Simulation summary

Ti2GaN (No. 160) was studied in r²SCAN, where its average volume per atom equals 12.9 Å³ per atom.

Within SOGGA, gamma′-trinickel aluminide (No. 221) ((110) biaxial strain, ε = +3.6%) is found to have a magnetization M of 0.17 Bohr magnetons per atom. In the lab, unstrained Ni3Al (Pm-3m) shows a saturation moment per atom of 0.0563 μB (magnetization measurement).

Ca2TlIO6 (No. 146) was studied in HSE06 (remark: without LO-TO splitting), where its highest optical phonon frequency at Γ equals 716 cm⁻¹.

NiSbSe (No. 31) (constrained to the CuSbSe lattice) was studied in HSE06, where its DOS within ~0.2 eV of EF equals 0.508 states/eV per atom.

ZrPtRuZn (No. 216) was studied in GGA-PBEsol, where its compression modulus equals 202 GPa.

Within r²SCAN, LiCd2GaSe4 (No. 82) is found to have a static relative permittivity of 9.2.

Ca2Rh2Zn (No. 71) was studied in PBEsol+DMFT, where its maximum long-time d-shell magnetic moment in the paramagnetic phase equals 0.060 μB, its instantaneous d-shell moment (maximum over sites) equals 0.975 μB and its quasi-particle mass in units of the bare band mass equals 1.091.

Rb2SBr4I2 (No. 12) was studied in r²SCAN (remark: without LO-TO splitting), where its highest optical phonon frequency at Γ equals 287 cm⁻¹.

Within vdW-DF3-opt1, BaCuZn2Ga (Imm2) (on the lattice of BaAgZn2Ga) is found to have a DOS within ~0.2 eV of EF of 0.517 states/eV per atom.

Within HSE06, LuGa2AlO6 (No. 148) is found to have a calculated direct band gap of 5.244 eV.

Within PET-OMat-S (machine-learned potential), NiAs-type aluminum arsenide (No. 194) (ε_[0001] = +1%, uniaxial) is found to have a lowest optical-branch frequency at the BZ center (negative for an imaginary mode) of 136.6 cm⁻¹.

TiNiGe (No. 62) ((001)-plane biaxial strain: +1.5%, cell clamped out of plane) was studied in HSE06, where its calculated band gap Eg equals 0.00 eV.

Within vdW-DF2, CaMg2Au2 (No. 139) is found to have a DOS within ~0.2 eV of EF of 0.475 states/eV per atom.

Ca2PdH4 (No. 139) was studied in r²SCAN (remark: without LO-TO splitting), where its highest optical phonon frequency at Γ equals 1833 cm⁻¹.

TlGeSbCl6 (P312) (on the lattice of TlGeSbBr6) was studied in GGA-PBEsol (remark: without LO-TO splitting), where its highest optical phonon frequency at Γ equals 229 cm⁻¹.

Within HSE06, Ni2CuZn4 (No. 139) (remark: without LO-TO splitting) is found to have a highest optical phonon frequency at Γ of 260 cm⁻¹.

CuNiIn3 (No. 156) was studied in GGA-PBEsol, where its ρ0λ within the basal plane equals 13.94 10⁻¹⁶ Ω m², its ρ0λ along c equals 20.21 10⁻¹⁶ Ω m², its isotropic Poisson ratio (VRH) equals 0.310, its polycrystalline longitudinal elastic wave velocity vl equals 4.210 km/s, its polycrystalline transverse sound velocity equals 2.209 km/s and its θD from elastic constants equals 281.0 K.

Cs2CdS2 (No. 72) ((010)-plane biaxial strain: +1.6%, cell clamped out of plane) was studied in r²SCAN+D3(BJ)-ATM, where its calculated band gap Eg equals 2.71 eV.

NbRh (P4/mmm) (+1.6% biaxial strain in the (100) plane, other dimensions held) was studied in HSE06, where its calculated band gap Eg equals 0.00 eV. In experiments on unstrained NbRh (L1_0, P4/mmm), the band gap is 0 eV (a metal, no gap).

Within HSEsol, NbRuIrCu (No. 47) (remark: without LO-TO splitting) is found to have a highest optical phonon frequency at Γ of 237 cm⁻¹.

Within GGA-PBEsol, sodium antimony disulfide (No. 6) is found to have an E_form of -0.67 eV/atom.

Within r²SCAN, Pb4SnSe2Te3 (No. 160) ((0001)-plane biaxial strain: -4.5%, cell clamped out of plane) is found to have a lowest optical-branch frequency at the BZ center (negative for an imaginary mode) of 37.05 cm⁻¹.

PoTeSe4 (No. 10) was studied in LDA (VWN) (remark: doubtful: the gap is so narrow that the bands may be crossed or inverted), where its calculated band gap Eg equals 0.11 eV.

Within CHGNet 0.3.0+D3(BJ) (machine-learned potential), Nb2O5 (P21/m) is found to have an average volume per atom of 12.5 Å³ per atom. Experimentally, Nb2O5 (C2/c) has a volume of 11.91 Å³/atom (diffraction).